{"compound": "trigonal Ba3ScTi2O9", "space_group": "P-3m1", "system": "neutral antisite Sc on the Ti sublattice (Sc_Ti), supercell size: 30 atoms", "method": "TASK", "remark": "doubtful", "total magnetization of the cell [Bohr magnetons]": 3}
{"compound": "Sc2TaC2", "space_group": "C2/c", "method": "r2SCAN", "ΔH_f [eV atom⁻¹]": -0.78}
{"compound": "(0001)-oriented hexagonal Pt3Sn surface", "space_group": "P6_3/mmc", "system": "d_slab = 6.9 Å", "method": "HSE12s", "WF [eV]": 5.23}
{"compound": "orthorhombic TiIr2Al8", "space_group": "Immm", "system": "substitutional Pb impurity at the Al site (Pb_Al) (next to 7 Al, 3 Ir and 1 Ti), doped with 4.17% lead", "method": "PBEsol", "remark": "doubtful: the average over energy may be far from the value at the Fermi level itself, and can even change the other way", "density of electronic states g(E) within roughly 0.4 eV on either side of the Fermi level [states/eV per atom]": 0.304}
{"compound": "monoclinic ordered Hf0.4Zr0.6Se2", "space_group": "C2/m", "method": "r2SCAN+D3(BJ)", "directional harmonic mean hole mass ⟨1/m_h*⟩⁻¹ [m₀]": 0.543}
{"compound": "Ca3Rh8In", "space_group": "R3m", "system": "Pd substituting for Rh (site 2 of 4), 1 in 32", "method": "r2SCAN+SOC", "remark": "doubtful: it includes the strain energy of another functional's geometry", "ΔE_sub [eV]": -0.43}
{"compound": "HfZrS3Se", "space_group": "C2/m", "system": "sheet, 5 layers", "method": "LDA", "directional harmonic mean hole mass ⟨1/m_h*⟩⁻¹ [m₀]": 0.201}
{"compound": "hexagonal Ta9Ni2S6", "space_group": "P-62m", "method": "r2SCAN", "unit-cell edge length a [Å]": 10.14, "cell parameter along the c axis [Å]": 3.386, "experiment": "a = 10.134, c = 3.37 Å (experimental cell quoted from Harbrecht and Franzen)"}
{"compound": "(110)-oriented tetragonal VRu3Si2 surface", "space_group": "P4/mmm", "system": "d_slab = 4.1 Å", "method": "r2SCAN", "density of electronic states g(E) within roughly 0.2 eV on either side of the Fermi level [states/eV per atom]": 0.788, "degree of spin polarisation around E_F [%]": -4.67, "maximum local spin moment [Bohr magnetons]": 0.118}
{"compound": "orthorhombic B2AlIn5Sb4As4", "space_group": "Imm2", "method": "PET-OMat-S (machine-learned potential)", "G_H [GPa]": 25.71, "Young's modulus (Voigt–Reuss–Hill average) [GPa]": 66.42, "maximum zone-centre phonon frequency ω_max of the modelled cell [cm^-1]": 475.6, "ΔH_mix relative to BAl3Sb2As2 (Cmm2) and BIn3Sb2As2 (Cmm2) [meV atom⁻¹]": 9.610, "Poisson's ratio (Hill)": 0.292, "Vickers hardness (empirical model) [GPa]": 3.882}
{"compound": "YMnSi", "space_group": "Pnma", "system": "neutral Y on the Mn site, supercell size: 24 atoms, reference: pure elements", "method": "PBEsol", "formation energy E_f [eV]": 1.02}
{"compound": "orthorhombic Ag2SiSe3", "space_group": "Cmc2_1", "method": "r2SCAN", "theoretical E_g^dir [eV]": 1.245}